DFT results

formula & space group & system & method & remark & computed VBM–CBM gap [eV] & measured \\
\hline
TlHTe & P-1 & - & rVV10 & doubtful: it relaxed to a cell whose proportions differ from the given one's by over 8% & 0.00 & - \\
2H-elemental silicon & - & - & PBE0-1/3+SOC & - & 2.00 & band gap 1.2 eV (4-layer polytype, optical transmission) \\
LuO$_3$ & Cmcm & - & r2SCAN & - & 0.00 & - \\
V$_2$SiSb$_3$ & P$\bar{4}$m2 & cell parameters taken from Ti$_2$SiSb$_3$ & r2SCAN-L & - & 0.00 & - \\
NaFeO$_6$I & P312 & - & TASK & - & 0.00 & - \\
Sc$_6$Bi$_3$TeSe$_2$ & C2/m & - & LDA & - & 0.00 & - \\
BaCoIrAs2 & F222 & - & PBEsol & doubtful: it relaxed to a cell whose proportions differ from the given one's by over 8% & 0.00 & - \\
CaMoSe4 & I41/a & on the lattice of SrMoSe4 & HSE06 & - & 0.82 & - \\